DFT results

According to r2SCAN, N substituting for O (site 3 of 4) in HfSn3O8 (space group P2/m) (12.5% N) has a net spin moment of the cell of 1 μB and a largest spin moment on one atom of 0.622 μB.
According to RPBE, tetragonal Mg₂O₄SnZn (space group P4/mmm) has a density of states within about 0.4 eV of the Fermi level of 0.104 states/eV per atom.
At the PBE+rVV10L level, the bcc gold (110) surface (film 9.2 angstroms in thickness) shows a work function of 5.2 eV. When Au (fcc, Fm-3m) is measured, the work function is 5.2 eV (single crystal, (110) face).
According to HSE06, the Pb(Ba) defect (site 1 of 2) in orthorhombic Ba₃HfO₉Ti₂ (space group Pmm2) (substituted fraction x = 1/6) has a theoretical widest gap near the Fermi level of 3.747 eV and a theoretical gap between filled and empty levels of 3.747 eV.
At the optB88-vdW level, the cubic AuGeSc (110) surface (space group F4̄3m) (film 4.4 angstroms in thickness) shows an ionization potential of 4.1 eV.
At the PBE+D3 level, Zn substituting for Al (next to 3 As and 1 P) in GaAl2P2As (space group P3m1) (1 in 8) shows a substitution energy of 1.1 eV.
At the PW91 level, the monoclinic ordered TiSi₀.₅Ge₀.₅ (010) surface (space group C2/m) (film 7.3 angstroms in thickness) shows a work function of 4.0 eV.
According to PBE, W substituting for Nb in Au3NbSe3S (space group R3m) (1 in 4) has a lattice constant a of 8.520 Å, a lattice constant c of 10.78 Å, a mean distance from the doped site to its 4 nearest neighbours of 2.427 Å and a change in volume per atom of 0.439 %.
According to PBEsol, LaZn3PbSi (space group P63/mmc) (remark: doubtful: the cell and its end members may not have kept one structure) has an energy of mixing from LaZn3Si2 and LaZn3Pb2 in the P6/mmm structure of 71.66 meV/atom.
At the PBEsol level, P substituting for O (site 1 of 4) in GeSiO4 (space group P21) (1 in 16) shows a net spin moment of the cell of 1 μB and a largest spin moment on one atom of 0.357 μB.
According to PBE+D3(BJ), AlGa3O6 (space group Cm) has a theoretical band gap of 2.3 eV. In the lab, Al0.5Ga1.5O3 (alloy, monoclinic beta, C2/m) shows a band gap of 5.15 eV (film, XPS energy loss onset).
According to PBE, Al6P3SbAs2 (space group C2) has a mean distance from Sb to its 4 nearest neighbours of 2.621 Å and a mean distance from As to its 4 nearest neighbours of 2.469 Å.
At the LDA level, the trigonal MnSb₂Ti (112̄0) surface (space group P3̄m1) (film 4.0 angstroms in thickness) shows a work function of 5.1 eV.
At the optB88-vdW level, TiSnS4 (space group C2/m) shows a volume of 22 Å³/atom.
At the PBE level, a (001) film of GeO2 (about 9 Å thick, with Se for the outermost O) shows a mean distance to the nearest neighbour of 1.973 Å, a height between the outermost atoms of 10.49 Å and a distance from a replaced site to the nearest atom of the rest of the film of 2.347 Å.
According to LDA, Sn2SiGeO8 (space group Pmmm) has a theoretical band gap of 1.1 eV.
According to PBE, orthorhombic C₅Ge₃Si₆Sn₂ (space group Imm2) has a density of states within about 0.4 eV of the Fermi level of 0.141 states/eV per atom and an energy of mixing from SnSi3Ge4 and SnSi3C4 in the Amm2 structure of 404.3 meV/atom.
At the MACE-MPA-0 (machine-learned potential) level, an ultrathin sheet of Ga₆S₃SeTe₂ (remark: doubtful: the cell and its end members may not have kept one structure) shows an energy of mixing from Ga2TeS and Ga2SeS as such sheets of -2.967 meV/atom.
At the PBEsol level, tetragonal N₅Ti₄Zr₄ (space group P4̄m2) shows a density of states within about 0.4 eV of the Fermi level of 0.579 states/eV per atom.
According to PBEsol, a thin film exposing the (110) face of AuIn (roughly 8 Å in thickness, outermost Au sites occupied by Cu) has a theoretical band gap of 0.0 eV.
According to PET-OMAD-S (machine-learned potential), monoclinic GeN₈Si₄Zr (space group Pm) has a shear modulus (Hill average) of 59.54 GPa, a Young's modulus (Hill average) of 162.0 GPa, a highest zone-centre vibration of the computed cell of 1019 cm⁻¹, a Poisson's ratio (Hill average) of 0.361, a longitudinal speed of sound in a polycrystal of 8.389 km/s and a transverse speed of sound in a polycrystal of 3.915 km/s.
At the PBEsol level, the v(Zn)× defect (site 5 of 6) in monoclinic S₂SeZn₃ (space group Cm) (36-atom cell, μi = μi(pure element)) shows a formation energy of 3.6 eV.
According to PBE0@PBE, orthorhombic HfO₄Sn (space group Cmmm) has a theoretical widest gap near the Fermi level of 4.652 eV and a theoretical gap between filled and empty levels of 4.652 eV.
According to PBEsol, the Fe(Co) defect in rhombohedral CoNiO₂ (space group R3̄m) (substituted fraction x = 1/7) has a density of states within about 0.4 eV of the Fermi level of 0.700 states/eV per atom, a spin polarisation near the Fermi level of -13.98 %, a net spin moment of the cell of 0.910 μB and a largest spin moment on one atom of 1.265 μB.